Computed values

When AuGa₈ in I4/mmm (wavelength: 633, thickness: 10) is calculated with PBEsol, the chroma √(a*² + b*²) is 0.00, the integrated solar absorptance A_sol of an optically flat surface is 10 %, the luminous transmittance in daylight (10 nm film) is 9 %, the spectral width of the hyperbolic region is 0.00 eV, the reflectance contrast between polarisations at 633 nm is 0 points and the mean absorption cross section per unit volume of a small sphere in water at wavelengths from 400 to 700 nm is 3.0 μm² per μm³.
When Ge2S3 in P-31m is calculated with r²SCAN+rVV10, the ΔHf is -0.3 eV atom⁻¹.
We ran DD-r²SCANH with spin-orbit coupling on Tl₂CaO₂ in R3̄m and found that its calculated VBM–CBM gap is 2.7 eV.
When SrCaGaSbO₆ in R3 is calculated with r²SCAN, the net spin moment is 0.0 Bohr magnetons per atom.
We ran HSE06 on SrF2 in Pnma and found that its electronic dielectric constant is 2.23, its wavenumber of the softest optical phonon is 54 cm^-1 and its maximum vibrational wavenumber is 414 cm^-1. When SrF2 (Fm-3m) is measured, the electronic permittivity is 2.07 (on a single crystal).
When RbCr3As3 in P21/m is calculated with r²SCAN, the maximum magnetic moment on an individual atom is 2.63 μB, the saturation magnetization is 0.17 T, the magnitude of the spin polarization at the Fermi level is 69 % and the min(E_non-FM) − EFM is -144 meV per magnetic atom.
When TlAcSnCl₆ in P3 is calculated with r²SCAN, of the electrons alone, at long wavelengths, the double refraction is 0.073 and the refractive index (RI) is 2.021.
When LiAl₂SbSe₂ in I4̄m2 is calculated with r²SCAN+rVV10, the hole density-of-states effective mass is 4.017 m_e, the vertical energy spacing from the valence band edge to the next band below is 0.85 eV and the average effective mass of the heavier carrier is 0.52 m_e.